double perovskite Cs2AgSbCl6 (Fm-3m), -3% uniaxial strain along [001]
functional: PET-OMAD-S (machine-learned potential)
volume: 29 Å³ per atom
experimental value: unstrained Cs2AgSbCl6 (Fm-3m): volume 30.32 Å³/atom (213 K, diffraction)

CsCl-type MgPd (Pm-3m)
functional: GGA-PBE
volume: 16 Å³ per atom
experimental value: volume 15.78 Å³/atom (diffraction)

sphalerite zinc(II) selenide, -2.4% strain applied along the [110] axis
functional: Stillinger-Weber (force field)
volume: 23 Å³ per atom
experimental value: unstrained ZnSe (F-43m): volume 22.55 Å³/atom (diffraction)

Si$_2$N$_2$O (disilicon dinitride oxide) (Cmc2$_1$)
functional: DFT-LDA
volume: 12 Å³ per atom
experimental value: volume 11.76 Å³/atom (diffraction)

AlGa$_2$N$_3$ (P6$_3$mc)
functional: optB88-vdW
volume: 11 Å³ per atom

B2 InPd, under an applied pressure of 6 GPa
functional: PET-OMAD-S (machine-learned potential)
volume: 16 Å³ per atom

MnAuNiIn (F-43m)
functional: PET-OMat-S (machine-learned potential)
volume: 16 Å³ per atom

NbRb$_3$O$_8$ (I$\bar{4}$2m)
functional: SevenNet-0 (machine-learned potential)
volume: 18 Å³ per atom

SnGeSeTe (Pmn2$_1$), +1% strain applied along the [001] axis
functional: rev-vdW-DF2
volume: 28 Å³ per atom

Fe$_2$CeCaO$_6$ (R32), under an applied pressure of 2 GPa
functional: GGA-PBEsol
volume: 11 Å³ per atom

Mo6C5 (C2/m)
functional: LAK
volume: 12 Å³ per atom

MgZnSe2 (R-3m)
functional: r2SCAN meta-GGA
volume: 20 Å³ per atom

CsCl-type ruthenium monosilicide, under an applied pressure of 3 GPa
functional: PET-MAD-S 1.6 (machine-learned potential)
volume: 12 Å³ per atom

SnSe$_2$ (tin(IV) selenide) (P4$_2$/mnm)
functional: GGA-PBE
volume: 30 Å³ per atom
experimental value: SnSe2 (P-3m1): volume 25.74 Å³/atom (diffraction)

ZrGeO$_4$ (zirconium germanate) (Cmmm)
functional: GGA-PBEsol
volume: 11 Å³ per atom
experimental value: ZrGeO4 (I41/a): volume 10.41 Å³/atom (diffraction)

LaLuY2O6 (Pm), -2% uniaxial strain along [010]
functional: GGA-PBEsol
volume: 14 Å³ per atom